Calculated properties

Zr3Ga4 [Immm], -0.5% biaxial strain in the (001) plane by MACE-MPA-0 (machine-learned potential) => mean atomic volume 18.7 A^3/atom
Ca2Au2Cu3 [#12] by SevenNet-0 (machine-learned potential) => mean atomic volume 19.4 A^3/atom
C16H8Br8GaS4Se8 [C2/c], -1% uniaxial strain along [001] by r²SCAN+D3(BJ) => mean atomic volume 18.6 A^3/atom; vs experiment: unstrained C16H8Br8GaS4Se8 (C2/c): volume 19.03 Å³/atom (293 K, diffraction)
NbRuMo6 [#123] by r2SCAN => mean atomic volume 15.7 A^3/atom